Simulation summary

Formula, Symmetry, Method, Volume [Å³ per atom], expt.
Al3O3(BO3), P63/m, HSE, 9.0, -
Nb7Co6 μ phase, -, GGA-PBE, 14.3, -
Fe2NiIrPt, Imm2, r²SCAN, 13.1, -
IrTeCl, P-3, r2SCAN+D4, 24.0, -
Sr2ThP2, R-3m, r2SCAN+rVV10, 33.1, -
SrCrO2, Cmcm, r2SCAN+U, 14.8, -
LaPtBe12, Fm-3c, r2SCAN+rVV10, 11.1, -
Ca2LuRuO6, P1, r²SCAN, 12.4, -
Y2Fe3Co, P63/mmc, GGA-PBE, 16.1, -
HfTi2O6, P312, r2SCANh, 10.8, -
YAlI, P-3m1, r2SCAN+rVV10, 29.9, -
W3BC, Cmcm, r²SCAN, 11.6, -
ZnAl2S4, Fd-3m, HSE, 18.0, volume = 17.88 Å³/atom (diffraction)
RbAcS2, R-3m, HSE, 33.0, -
MnOF, C2/m, r2SCAN+U, 11.2, -
Li8O(AsO4)2, P-1, r²SCAN, 10.4, -